compound & space group & expt. & method & remark & magnetization M [μ_B/atom] \\
\hline
PdMn & Pm3̄m & - & r2SCANh & in its own antiferromagnetic order & 0.00 \\
CuCrO2 & R-3m & - & revPBE & in its own antiferromagnetic order & 0.00 \\
h-MnHoO₃ & - & - & vdW-DF2 & in its own antiferromagnetic order; 4f moments left out & 0.00 \\
scheelite GdLiF₄ & - & - & hybrid DFT (HSE06) & in its own antiferromagnetic order & 0.00 \\
C15 Zn₂Hf & - & - & vdW-DF3-opt2 & - & 0.21 \\
A15 Nb3Sn & Pm-3n & - & AM05 & - & 0.00 \\
K₂Mn(SO₄)₂·2H₂O & P1̄ & - & optB86b-vdW & in its own antiferromagnetic order & 0.00 \\
TiOBr & Pmmn & - & B3LYP & it relaxed far from the starting structure; in its own antiferromagnetic order & 0.00 \\
L12 Pt₃Co & - & saturation moment per atom 0.7 μB & BEEF-vdW & - & 0.79 \\
green phase CuTm₂BaO₅ & - & - & revPBE & in its own antiferromagnetic order; 4f moments left out & 0.00 \\
Co₂B & I4/mcm & saturation moment per atom 0.507 μB (printed per 3d atom) & AM05 & - & 0.59 \\
monoclinic MoO₂ & P2₁/c & - & DFT (r2SCAN) & - & 0.00 \\
FeBaSi₄O₁₀ & P4/ncc & - & HSEsol & in its own antiferromagnetic order & 0.00 \\
rhombohedral NiS & - & - & vdW-DF2 & - & 0.00 \\
Cu12Sb4S13 & I-43m & - & revPBE & - & 0.06 \\
Fe₂Se₃O₉ & P6₃/m & - & B3LYP & in its own antiferromagnetic order & 0.00 \\